Calculated properties

Compound	Symmetry	Case	Theory	Remark	Result	experimental value
InGaP2	P3m1	+1.6% biaxial strain in the (0001) plane, other dimensions held	HSE06@PBE	-	theoretical bandgap 0.99 eV	unstrained InGaP2 (phase not stated): band gap 1.8 eV
cobalt nickel silicide CoNi3Si8	P4/mmm, No. 123	-	DFT-PBE	-	formation energy -0.39 eV per atom	-
alpha-sodium aluminate	-	+2.4% equibiaxial strain in (0001)	GLLB-SC	-	theoretical minimum direct band gap 8.004 eV	-
GaGeO6Si	P2, No. 3	+1.5% equibiaxial strain in (010)	PBE+D3(BJ)	-	atomic volume 16.7 Å^3/atom	-
Sn2PtS5Se	P3m1	+0.5% uniaxial strain along [0001]	r2SCAN+rVV10	doubtful: it includes the strain energy of another functional's geometry	energy relative to the unstrained structure -0.961 meV/atom	-
LuNaSSe	I4_1md, No. 109	fixed LuAgSSe cell	DFT (LDA)	-	theoretical bandgap 1.82 eV	-
molybdenum niobium nitride MoNbN2	P-6m2, No. 187	shear strain of +1.12% between the [0001] and [11-20] directions	DFT-PBE	-	average DOS within approximately ±0.2 eV of the Fermi level 0.474 states/eV per atom; mean Fermi velocity ⟨vF⟩ 3.806 10⁵ m/s; energy relative to the unstrained structure 0.388 meV/atom; shearing stress (τ) 1.105 GPa	-
silica (SiO2)	C2/c, No. 15	-2.25% axial strain along [100] at fixed cross-section	GLLB-SC	-	CBM effective mass 0.58 m_0	SiO2 (amorphous): electron mass 0.5 m_e (film, tunnelling effective mass, thermally grown thin oxide, Fowler-Nordheim tunnelling)
dicobalt phosphide (Co2P)	Fm-3m, No. 225	-	DFT-PBEsol	without LO-TO splitting	highest-frequency Γ mode without LO–TO splitting 421 cm⁻¹	-
CEuRe2Si	Cmcm, No. 63	-	PBE+U	-	unit cell dimension a 4.046 Å; b-axis length 10.83 Å; cell parameter along the c axis 7.451 Å	-
anticotunnite sodium sulfide	-	-	vdW-DF-C09	-	hole conductivity effective mass (directional harmonic mean) 0.728 m_0	-
GeN4SiSn	Pm, No. 6	-1% equibiaxial strain in (001)	HSE06@PBE	-	theoretical bandgap 2.88 eV	-
laurionite (ClHOPb)	-	-	rev-vdW-DF2	doubtful	hole conductivity effective mass (directional harmonic mean) 1.562 m_0	-
SSe3Sn2	-	freestanding sheet	WC	doubtful	IP 6.06 eV	-
zirconium cobalt phosphide ZrCoP	F-43m, No. 216	-	DFT (LDA)	-	elastic modulus C44 87.72 GPa; Poisson's ratio νH in the Hill approximation 0.289; polycrystalline P-wave velocity 6.850 km s⁻¹; vt (polycrystal) 3.734 km s⁻¹; Debye characteristic temperature from elastic data 507.5 K	-
S2SeTeZn4	Cm, No. 8	-	DFT-PBEsol	-	formation energy -0.62 eV per atom	-
HfO2	P42/nmc	-	DFT-PBEsol	doubtful	static dielectric constant ε0 61.4	HfO2 (phase not stated): static permittivity 25 (bulk value)
MgSc7 intermetallic	P-6m2, No. 187	+2.4% equibiaxial strain in (0001)	PET-OMat-S (machine-learned potential)	-	atomic volume 25.3 Å^3/atom	-
hafnium niobium nitride HfNb2N3	P-3m1, No. 164	external pressure of 7.5 GPa	LAK	-	average DOS within approximately ±0.2 eV of the Fermi level 0.403 states/eV per atom	-
Ga3PAs2	P3m1	on the lattice of Al3PAs2	DFT-PBE	-	CBM effective mass 0.04 m_0	-
GdSSe	P4/nmm, No. 129	-	MACE-MPA-0 (machine-learned potential)	-	compression modulus 81 GPa	-
cobalt chloride (CoCl2)	P-3m1, No. 164	-	LDA+U	-	atomic volume 19.3 Å^3/atom	CoCl2 (R-3m): volume 21.09 Å³/atom (diffraction)
BiPb3Sb5Te12	-	freestanding sheet	r2SCAN+rVV10	-	theoretical minimum direct band gap 1.233 eV	-
LiLaCdAs2	Pmmm	at 5 GPa	optB86b-vdW	doubtful	average DOS within approximately ±0.2 eV of the Fermi level 0.316 states/eV per atom	-
arsenic telluride (As2Te3)	-	freestanding sheet, uniaxially strained by -1.5% along a shortest lattice vector	DFT-PBEsol	-	conduction band minimum below the vacuum level 3.98 eV	-
SSeTe2V2	P3m1, No. 156	-	rev-vdW-DF2	-	formation energy -0.55 eV per atom	-
ClISnTe	Cm, No. 8	-	PBE+D3(BJ)	-	density 4.850 g/cm³; mean nearest-neighbour distance 2.855 Å; unit cell dimension a 14.88 Å; b-axis length 4.121 Å; cell parameter along the c axis 18.35 Å; lattice parameter β (conventional cell) 95.78 deg	-
CaScGa8 intermetallic	C2/m, No. 12	-	optB88-vdW	doubtful	average DOS within approximately ±0.2 eV of the Fermi level 0.409 states/eV per atom	-
Br6Cs2GeSn	P4/m, No. 83	-	DFT-PBEsol	doubtful: the gap is so narrow that the bands may be inverted	hole conductivity effective mass (directional harmonic mean) 0.030 m_0	-
fcc titanium	-	-	DFT-PBE	-	compression modulus 110 GPa	Ti (α (hcp), P63/mmc): bulk modulus 108.4 GPa (293 K)
niobium tungsten iridium silicide Nb3WIr4Si4	Pm, No. 6	-	MACE-MPA-0 (machine-learned potential)	-	atomic volume 14.7 Å^3/atom	-
iron nickel boride FeNiB2	Pmn2_1, No. 31	+2% equibiaxial strain in (001)	DFT-PBEsol	-	d_max from Ni to its first coordination shell 2.219 Å; out-of-plane strain ε⊥ for the (001) orientation -1.529 %	-